crystal; space group; system; theory; remark; maximum zone-center phonon frequency (no LO-TO splitting) [cm^-1]; measured
CaZn2Si2; Imm2; -; PET-MAD-S 1.6 (machine-learned potential); without LO-TO splitting; 356; -
Nb3TaCo12; R-3m, no. 166; -; SevenNet-0 (machine-learned potential); without LO-TO splitting; 245; -
InGa2As3; P3m1, no. 156; +1.6% biaxial strain in the (10-10) plane; PET-MAD-S 1.6+D3(BJ) (machine-learned potential); without LO-TO splitting; 249; -
Bi2Te3; R-3m, no. 166; -; PET-OMAD-S+D3(BJ) (machine-learned potential); without LO-TO splitting; 138; highest zone-centre phonon = 132.1 cm⁻¹ (Raman)
In2AlN3; Imm2, no. 44; -1.2% uniaxial strain along [001]; SevenNet-l3i5+D3(BJ) (machine-learned potential); without LO-TO splitting; 680; -
GeMoS4; Imma; -; PET-MAD-S 1.6 (machine-learned potential); without LO-TO splitting; 395; -
CdMg2Bi2; P-3m1; -; SevenNet-l3i5 (machine-learned potential); without LO-TO splitting; 184; -
InGaO3; R3c, no. 161; +4.5% uniaxial strain along [0001], other dimensions held; MACE-MPA-0 (machine-learned potential); without LO-TO splitting; 573; -
GeSi5; I-4m2, no. 119; -2.25% biaxial strain in the (001) plane; DFT (LDA); without LO-TO splitting; 512; -
Ca3MgO4; P4/mmm, no. 123; -; SevenNet-l3i5 (machine-learned potential); without LO-TO splitting; 563; -
hcp Zr; -; -3.6% biaxial strain in the (0001) plane, other dimensions held; DFT (PBEsol); without LO-TO splitting; 197; -
MgPbO2; P4mm, no. 99; -; PBE+D3(BJ); without LO-TO splitting; 552; -
Ni3Pd; Fm-3m; at 4 GPa; MEAM (force field); without LO-TO splitting; 285; -
K4SbTaO6; P3, no. 143; -1.5% uniaxial strain along [0001]; DFT (PBE); without LO-TO splitting; 769; -
InAlAsSb; R3m, no. 160; on the lattice of InGaAsSb; MACE-MPA-0 (machine-learned potential); without LO-TO splitting; 327; -
3R-TaS2; -; at 0.5 GPa; r2SCAN+D3(BJ); without LO-TO splitting; 409; TaS2 (2H, P63/mmc) at ambient pressure: highest zone-centre phonon = 400 cm⁻¹ (Raman spectroscopy)